Compound & Space group & Functional & Volume [Å³/atom] & expt. \\
\hline
Th$_4$SiBi$_3$ & P2/c & r2SCAN+rVV10 & 32 & - \\
Nb$_5$Si$_2$As & I4/mcm & DFT-r2SCAN & 16 & - \\
ZnCN$_2$ & I$\bar{4}$2d & DFT-r2SCAN & 13 & volume 13.16 Å³/atom (293 K, diffraction) \\
potassium mercury oxide K$_2$HgO$_2$ & I4/mmm & DFT-HSE06 & 22 & volume 21.47 Å³/atom (diffraction) \\
Zn$_2$GeS$_4$ & I$\bar{4}$2m & HSEsol & 21 & - \\
barium yttrium cobalt oxide BaY$_2$CoO$_5$ & P2$_1$/c & r2SCAN+U & 14 & BaY2CoO5 (Pnma): volume 13.78 Å³/atom (diffraction) \\
LiRuIn$_2$ intermetallic & Fm$\bar{3}$m & DFT-PBEsol & 17 & volume 16.69 Å³/atom (diffraction) \\
BaZnBi$_2$ intermetallic & I4/mmm & r2SCAN+rVV10 & 32 & - \\